DFT results

## tetragonal CoGeIrTi in I4̄m2, no. 119
DFT-LDA results
volume per atom: 12.9 Å³/atom

## HfZrAuAg in P4mm
r2SCAN meta-GGA results
density of states N(E) averaged over approximately EF ± 0.2 eV: 0.506 states/eV per atom
⟨vF⟩: 4.835 10⁵ m/s
unscreened plasma energy averaged over polarisation directions: 4.269 eV
intraband plasma energy for polarisation parallel to the basal plane: 4.430 eV
c-axis Drude plasma frequency: 3.927 eV
ρ × λ (directional average): 14.39 10⁻¹⁶ Ω m²

## tetragonal Cu₂MgSiTe₄ in I4̄2m, no. 121
r2SCAN meta-GGA results
remark: without LO-TO splitting
highest-frequency Γ mode without LO–TO splitting: 353 1/cm

## ZrRh2Ag in P4/mmm
HSE06 hybrid DFT results
volume per atom: 15.8 Å³/atom

## β-ZrSi in Cmcm
WC results
remark: doubtful
⟨vF⟩: 4.757 10⁵ m/s

## trigonal Ba₃Hf₂O₉Pb in P3̄m1, no. 164
HSE06 hybrid DFT results
E_form: -2.95 eV atom⁻¹

## TaRuNiCu in Pmmm
mBEEF results
volume per atom: 12.9 Å³/atom

## monoclinic Cd₆S₅Te in Cm, no. 8
DFT (PBEsol) results
bulk modulus B: 56 GPa

## rhombohedral SSe₃TeZn₅ in R3m, no. 160
SevenNet-l3i5 (machine-learned potential) results
Hill shear modulus: 18.90 GPa
polycrystalline Young's modulus (Hill): 50.94 GPa
single-crystal elastic constant C11: 85.71 GPa
single-crystal elastic constant C12: 43.10 GPa
single-crystal elastic constant C13: 36.80 GPa
single-crystal elastic constant C33: 97.29 GPa

## orthorhombic IrPtVW in Pmmm, no. 47
MS0 results
volume per atom: 14.1 Å³/atom

## cubic BiIrZr in F4̄3m, no. 216
r2SCAN meta-GGA results
me*: 0.08 m0

## Mg4RhNi in P4/mmm
r²SCAN-L results
E_form: -0.26 eV atom⁻¹

## rhombohedral Al₂HfN₂ in R3̄m, no. 166
BEEF-vdW results
density of states N(E) averaged over approximately EF ± 0.2 eV: 0.309 states/eV per atom

## rhombohedral As₄Ga₅N in R3m, no. 160
r2SCAN meta-GGA results
remark: without LO-TO splitting
highest-frequency Γ mode without LO–TO splitting: 584 1/cm

## trigonal TaV₅ in P3̄m1, no. 164
BEEF-vdW results
volume per atom: 14.3 Å³/atom

## monoclinic AlInSSe₂ in Cc, no. 9
DFT (PBEsol) results
hole effective mass (harmonic mean over directions): 1.169 m0
Hill shear modulus: 16.11 GPa
polycrystalline Young's modulus (Hill): 40.25 GPa
highest phonon frequency at q = 0 for the cell used in the calculation: 471.3 1/cm
Hill-averaged Poisson ratio: 0.250
vL (polycrystal): 3.349 km s⁻¹

## monoclinic Ca₂LaO₆Ta in C2/m, no. 12
DFT (PBEsol) results
hole effective mass (harmonic mean over directions): 2.182 m0
Hill shear modulus: 52.30 GPa
polycrystalline Young's modulus (Hill): 139.4 GPa
Hill-averaged Poisson ratio: 0.332
vL (polycrystal): 5.966 km s⁻¹

## Mo4Se5Te3 in P3m1
optB88-vdW results
computed minimum direct energy gap: 0.347 eV

## tetragonal CuGa₂LiSe₄ in I4̄2m, no. 121, uniaxially strained by +1% along [100]
r2SCAN meta-GGA results
volume per atom: 22.4 Å³/atom

## rhombohedral BeHg₄S₄Se in R3m, no. 160
HSE06 hybrid DFT results
computed minimum direct energy gap: 0.439 eV

## orthorhombic H₂INa in Pmmn, no. 59
AM05 results
computed minimum direct energy gap: 4.102 eV

## orthorhombic Ag₂Ge₄PdPtSr₂ in C222, no. 21
PBEsol+DMFT results
largest long-lived d-shell local moment in the paramagnetic state: 0.008 μ_B
largest instantaneous d-shell moment m_inst: 0.654 μ_B
quasiparticle mass enhancement 1/Z: 1.002

## Ni6SiAs in P4/mmm
TM results
computed band-gap energy: 0.00 eV

## cubic GaIrRhZn in F4̄3m, no. 216, under biaxial strain of -3% in the (110) plane
HSE06 hybrid DFT results
density of states N(E) averaged over approximately EF ± 0.2 eV: 0.186 states/eV per atom
⟨vF⟩: 11.83 10⁵ m/s
E(ε) − E(0): 35.54 meV per atom
average in-plane stress (σxx + σyy)/2 (tensile > 0): -15.08 GPa

## hexagonal Ge₂Mg₄PtZn in P6̄m2, no. 187
BEEF-vdW results
E_form: -0.20 eV atom⁻¹

## orthorhombic K₂PtS₂ in Cmc2₁, no. 36
r2SCAN meta-GGA results
volume per atom: 24.9 Å³/atom
measured: K2PtS2 (Immm): volume = 23.82 Å³/atom (diffraction)

## orthorhombic PSeV in Immm, no. 71
SevenNet-0 (machine-learned potential) results
bulk modulus B: 114 GPa

## tetragonal gallium orthophosphate in I4̄, no. 82, uniaxially strained by +0.5% along [110]
HSE06 hybrid DFT results
volume per atom: 15.5 Å³/atom
measured: unstrained GaPO4 (P3121): volume = 12.60 Å³/atom (173 K, diffraction)

## monoclinic Ba₂Pd₆Sn₃Sr in C2/m, no. 12
DFT (PBEsol) results
vL (polycrystal): 3.509 km s⁻¹
S-wave velocity of the polycrystalline material: 1.821 km s⁻¹
ΘD (elastic): 208.8 K

## monoclinic CdHgSe₂Te₂Zn₂ in P2, no. 3
MACE-MPA-0+D3(BJ) (machine-learned potential) results
highest phonon frequency at q = 0 for the cell used in the calculation: 190.7 1/cm
ΔH_mix relative to CdHgZn₂Se₄ (P4̄2m) and CdHgZn₂Te₄ (P4̄2m): 16.34 meV per atom

## tetragonal LaNi₄Zn₂ in I4/mmm, no. 139
DFT-LDA results
E_form: -0.27 eV atom⁻¹

## AgHg2InTe4 in I-42m
PET-OMat-S+D3(BJ) (machine-learned potential) results
volume per atom: 34.3 Å³/atom